Ba2Cu3 in Cmcm, orthorhombic | r2SCAN meta-GGA | mean atomic volume: 28.9 Å^3/atom
Pt2Ga in Pmma, orthorhombic | r2SCAN meta-GGA | bulk modulus B: 212 GPa
AcMgTe in I4/mmm | r2SCAN+rVV10 | crystal density: 6.25 g/cm3 | decomposition energy (negative if stable): 242 meV per atom | cohesive energy (E_coh): 3.64 eV atom⁻¹ | N(E_F): 0.65 per eV per atom
ZrPtGe in Pnma | r2SCAN meta-GGA | modulus of rigidity (G): 89 GPa | elastic modulus (E): 229 GPa
ScAl2Si in P4/mmm, tetragonal | r2SCAN meta-GGA | mean atomic volume: 16.4 Å^3/atom
MgCd2Te3 in Cc | rev-vdW-DF2 | crystal density: 5.03 g/cm3 | decomposition energy (negative if stable): 2 meV per atom
FeIn31O32 in I4mm, tetragonal | HSEsol | mean atomic volume: 17.6 Å^3/atom
Mg5Pd2 in P63/mmc, hexagonal, (11-20)-oriented surface | r2SCAN meta-GGA | surface formation energy: 1.00 J/m²
Hf24SnSi15 in Imm2 | r2SCAN meta-GGA | crystal density: 11.00 g/cm3 | decomposition energy (negative if stable): 20 meV per atom | cohesive energy (E_coh): 6.45 eV atom⁻¹ | N(E_F): 0.61 per eV per atom
1T-TiSe2 | optB86b-vdW | mean atomic volume: 21.4 Å^3/atom; vs expt.: volume 21.60 Å³/atom (diffraction)
LiTlTi4(PO4)6 in R-3, rhombohedral, gap: HSE06, wavelength: 589, thickness: 500 | an independent-particle absorption spectrum (r2SCAN, shifted to HSE06's gap) | computed absorption onset offset E_onset − E_g: 0.05 eV | index of refraction at 589 nm: 1.94 | birefringence at 589 nm: 0.044
NpRhGa5 in P4/mmm, tetragonal | r2SCAN meta-GGA | magnetic moment: 0.00 μ_B/atom
GeAsTe2 in P4/mmm, interstitial O | r2SCAN+rVV10 | interstitial oxygen binding energy: 1.31 eV | V(host + one O atom) − V(host): 75.7 Å3 | change in the cell's net magnetic moment due to a single oxygen interstitial: 0.00 μ_B
Ba in Fm-3m, cubic | rev-vdW-DF2 | mean atomic volume: 59.5 Å^3/atom; vs expt.: Ba (Im-3m): volume 62.50 Å³/atom (5 K, diffraction)
TiTa3C4 in Cmmm, orthorhombic | r2SCAN meta-GGA | crystal density: 12.19 g/cm3 | decomposition energy (negative if stable): 5 meV per atom | cohesive energy (E_coh): 8.15 eV atom⁻¹ | N(E_F): 0.30 per eV per atom
KBaPSe4 in Pnma, orthorhombic | r2SCAN+rVV10 | bulk modulus B: 20 GPa
Y7WMo8F48 in R-3 | r2SCAN+U | mean atomic volume: 16.7 Å^3/atom
LuSc7Cr8Te8O48 in P-1, triclinic | r2SCAN+U | maximum local moment m_max: 2.41 μ_B | magnetisation μ_0M: 0.00 T | FM stabilisation energy against the most favourable competing order: -6 meV per magnetic atom
Ba8Sr7MgTi16O48 in I4/mmm, (001) surface | r2SCAN meta-GGA | surface formation energy: 0.99 J/m²
ordered In0.5Ga0.5N in Pna21, orthorhombic | r2SCAN meta-GGA | E_form: -0.36 eV atom⁻¹
KHg(NO3)Br2 in P63/mmc, hexagonal | r2SCAN+rVV10 | E_form: -0.84 eV atom⁻¹
Li2Ga7 in C2/m, monoclinic | r2SCAN+rVV10 | modulus of rigidity (G): 45 GPa | elastic modulus (E): 107 GPa
FeCoPt2 in P4/mmm, (110) surface | r2SCAN meta-GGA | surface formation energy: 2.36 J/m²
Co2Ir in Cm, monoclinic, isolated Cu solute atom | r2SCAN meta-GGA | enthalpy of dissolution per Cu atom: 0.27 eV | enthalpy of solution of Cu at saturation: 0.27 eV | volume change per Cu solute atom: 1.2 Å3 | heat of solution at saturation minus that from the element: 0.00 eV
ZrNb2C2 in P-3m1, trigonal | r2SCAN meta-GGA | crystal density: 7.23 g/cm3 | decomposition energy (negative if stable): 76 meV per atom | cohesive energy (E_coh): 7.42 eV atom⁻¹ | N(E_F): 0.61 per eV per atom
TbMnO3 in Pnma | r2SCAN meta-GGA | crystal density: 7.67 g/cm3 | decomposition energy (negative if stable): -39 meV per atom
ZnIn2SnSb4 in I-42m, tetragonal | derived from HSE06, and from the study of doping limits (r2SCAN+rVV10, against HSE06's band edges) | separation of the n-type and p-type Fermi-level pinning energies: 0.54 eV
La3Sb2S in Fddd, orthorhombic | r2SCAN+rVV10 | magnetic moment: 0.00 μ_B/atom
ThRh2Si2 in I4/mmm, tetragonal | r2SCAN meta-GGA | E_form: -1.14 eV atom⁻¹
K4Sn3Se8 in Ccce, orthorhombic | r2SCAN+rVV10 | bulk modulus B: 20 GPa
AgInTeSe in I212121, orthorhombic | HSEsol | computed direct band gap: 0.89 eV | crystal density: 5.96 g/cm3 | decomposition energy (negative if stable): 13 meV per atom
TmRh6Si4 in P-6m2, hexagonal | r2SCAN meta-GGA | E_form: -1.05 eV atom⁻¹